Simulation summary

orthorhombic Ba2MnS3 (No. 62), neutral Vac(Ba) defect (10-fold site), periodic cell with 48 atoms / B3LYP (remark: not the ground state) / calculated largest E_g near the Fermi energy: 1.816 eV / net spin magnetic moment per cell: 38 μ_B / largest atomic spin magnetic moment: 4.337 μ_B
O1-NiO2 (No. 164), Zn(Ni) defect, x_Zn = 5.56% / RS-DDH (remark: doubtful) / calculated largest E_g near the Fermi energy: 0.981 eV
Cu2HgSnS4 (I-42m) / r2SCAN0 / calculated largest E_g near the Fermi energy: 1.481 eV / calculated gap between the highest occupied and lowest unoccupied levels: 1.481 eV [observed: band gap 0.9 eV (powder, diffuse reflectance)]
orthorhombic GaAlNAs (No. 17), (110) slab, 3.6 Å thick film / DFT (r2SCAN) / EA: 3.14 eV
monoclinic BiBO3 (No. 14), (001) slab, 7.9 Å thick film / PBEsol+D3(BJ) / EA: 2.47 eV
Ga2Al (P4/mmm), (001) surface, 12.2 Å film / DFT (PBEsol) / calculated band gap E_g: 0.00 eV
trigonal Mg4Pd2Ag3 (No. 164), (10-10) slab, 11.7 Å thick film / DFT (r2SCAN) / mean nearest-neighbour (NN) spacing: 2.706 angstrom / slab thickness between the outermost nuclei: 10.43 angstrom / shortest interatomic distance d_min: 2.542 angstrom
monoclinic Hf2TiN2 (No. 12), S(N) defect (next to 5 Hf and 1 Ti), 1/12 substitution / rev-vdW-DF2 / density of states N(E) averaged over approximately E_F ± 0.4 eV: 0.437 states/eV per atom
orthorhombic TiMo2NbS8 (No. 44), neutral Vac(Mo) defect, 24-atom cell, μ_i = μ_i(pure element) / GAM (remark: doubtful: it includes the strain energy of another functional's geometry) / defect formation energy: 4.71 eV
cubic CdSe (No. 216), (110) slab, 8.6 Å thick film / PBE0@PBE / calculated E_g (direct): 2.841 eV [observed: bulk CdSe (zincblende, F-43m): band gap 1.7 eV (300 K)]
cubic Ta12Ir3Rh (No. 202) / OFR2 (remark: doubtful: it includes the strain energy of another functional's geometry) / energy relative to the composition-weighted average of Ta3Ir and Ta3Rh in their Pm-3n forms: 0.188 meV atom⁻¹
tetragonal TaAs (No. 109) / WC / calculated gap between the highest occupied and lowest unoccupied levels: 0.000 eV
monoclinic NiPt (No. 10), neutral Pt(Ni) defect (next to 6 Ni and 6 Pt), Ni-rich environment, 36 atoms per supercell / DFT (PBEsol) / defect formation energy: 0.11 eV
monoclinic ordered MgSb1.5As0.5 (No. 8) / DFT (r2SCAN) / mean Sb–neighbor distance (7 nearest neighbors): 3.121 angstrom / mean As–neighbor distance (7 nearest neighbors): 3.058 angstrom
Au2Al, (001) film, about 11 Å thick, with Ag for the outermost Au / optPBE-vdW / density of states N(E) averaged over approximately E_F ± 0.2 eV: 0.306 states/eV per atom
trigonal SrAu2AgZn2 (No. 164), neutral Au(i) defect, periodic cell with 36 atoms / DFT (r2SCAN) / greatest distance moved by any host atom: 0.935 angstrom
TiVRuSn (F-43m) / PBEsol+SOC / density of states N(E) averaged over approximately E_F ± 0.2 eV: 0.301 states/eV per atom / largest atomic spin magnetic moment: 2.187 μ_B / maximum absolute m_orb over all atomic sites: 0.006 μ_B
ZrNi3Ge2 (P63/mmc), (10-10) surface, 3.4 Å film / hybrid DFT (HSE06) / calculated band gap E_g: 0.00 eV
cubic NbV4In (No. 216), neutral vanadium-on-Nb antisite defect, 24-atom cell, μ_i = μ_i(pure element) / PET-MAD-S 1.6 (machine-learned potential) / defect formation energy: 0.31 eV
triclinic Hf2ZrSnSeS7 (No. 1) / rev-vdW-DF2 / atomic volume: 23.3 Å3/atom
monoclinic Hf3Ni2Si4 (No. 12) / AM05 (remark: doubtful: it includes the strain energy of another functional's geometry) / formation enthalpy: -0.88 eV per atom
rhombohedral Cd5HgTe6 (No. 146), neutral Vac(Cd) defect (site 2 of 3), periodic cell with 24 atoms / hybrid DFT (HSE06) / calculated gap between the highest occupied and lowest unoccupied levels: 0.000 eV
Hf4InC2As (P-6m2) / hybrid DFT (HSE06) (remark: doubtful: it includes the strain energy of another functional's geometry) / formation enthalpy: -0.95 eV per atom
monoclinic RbTi5Se8 (No. 12), neutral Vac(Se) defect (site 3 of 4), periodic cell with 28 atoms / DFT (PBEsol) (remark: doubtful: it relaxed to a cell whose proportions differ from the given one's by over 8%) / density of states N(E) averaged over approximately E_F ± 0.4 eV: 0.777 states/eV per atom
trigonal TiTaW (No. 156), (11-20) slab, 4.5 Å thick film / r2SCAN+D3(BJ) / work function Φ: 4.57 eV
orthorhombic MgZrRh (No. 62), (001) slab, 4.1 Å thick film / hybrid DFT (HSE06) / calculated band gap E_g: 0.00 eV
Ta4FeZn (P4/mcc), neutral Fe-on-Zn antisite, 24-atom cell / optPBE-vdW / density of states N(E) averaged over approximately E_F ± 0.4 eV: 1.079 states/eV per atom
GeO, Al substituting for Ge in a sheet, 12.5% Al / HISS / calculated largest E_g near the Fermi energy: 1.988 eV / calculated gap between the highest occupied and lowest unoccupied levels: 1.988 eV / net spin magnetic moment per cell: 1 μ_B / largest atomic spin magnetic moment: 0.099 μ_B
Sc5As4S (I4/m), (110) surface, 12.0 Å film / hybrid DFT (HSE06) / calculated band gap E_g: 0.00 eV
MgLaPd2Al (P4/nmm), (100) surface, 6.4 Å film / HISS / work function Φ: 3.54 eV
KMgH9C2O10 (P-1), neutral H interstitial, 46-atom cell / DFT (r2SCAN) (remark: doubtful: differences from other cells or methods may come from unequal k-meshes, smearings or other settings) / largest atomic spin magnetic moment: 0.373 μ_B
tetragonal HfTaSi (No. 139) / DFT (PBEsol) / K_0: 173 GPa